{"formula": "GaIn4P3Sb2", "sg": "R3m, No. 160", "case": "+1.6% isotropic strain within the (11-20) plane", "xc": "PBEsol", "lowest optical phonon frequency at Γ (imaginary shown as negative) [cm-1]": 26.91}
{"formula": "AuCs2F", "sg": "R-3m, No. 166", "xc": "PBEsol", "remark": "without LO-TO splitting", "highest optical phonon frequency at Γ [cm-1]": 145}
{"formula": "In9ZrHf2", "sg": "Fmmm, No. 69", "xc": "PBEsol", "bulk modulus [GPa]": 89}
{"formula": "scheelite-type scandium orthovanadate", "sg": "I4_1/a, No. 88", "case": "-1.5% isotropic strain within the (001) plane", "xc": "MS-B86bl", "energy difference ΔE with respect to the unstrained lattice [meV atom⁻¹]": 5.763, "mean biaxial stress (tension positive) [GPa]": -5.313}
{"formula": "MgAuCsTe2", "sg": "Cmme, No. 67", "xc": "r2SCANh", "computed band-gap energy [eV]": 3.0}
{"formula": "Hf3Te2", "sg": "I4/mmm, No. 139", "case": "+4.5% [100] uniaxial strain", "xc": "rVV10", "lowest optical phonon frequency at Γ (imaginary shown as negative) [cm-1]": 55.72}
{"formula": "Ga2MgTe4", "sg": "P-42m, No. 111", "xc": "PBEsol", "formation energy per atom [eV per atom]": -0.4}
{"formula": "B2 NiAl", "sg": "Pm-3m", "case": "-2% uniaxial strain along [110]", "xc": "revTPSS", "atomic volume [Å3/atom]": 12, "observed": "unstrained NiAl (Pm-3m): volume 11.96 Å³/atom (diffraction)"}
{"formula": "Ga4NP2As", "sg": "Cm", "xc": "LDA", "remark": "doubtful: it includes the strain energy of another functional's geometry", "formation energy per atom [eV per atom]": -0.3}
{"formula": "Sr2TeBr2", "sg": "R-3m, No. 166", "case": "+0.75% [0001] uniaxial strain", "xc": "DD-RSH-CAM", "computed direct band gap [eV]": 5.106}
{"formula": "Ag2CaO4", "sg": "I4_1/a, No. 88", "xc": "revPBE0", "computed band-gap energy [eV]": 3.2}
{"formula": "Ga3In3SeS2Te3", "sg": "P1, No. 1", "xc": "HSE06+D3(BJ)", "computed band-gap energy [eV]": 1.0}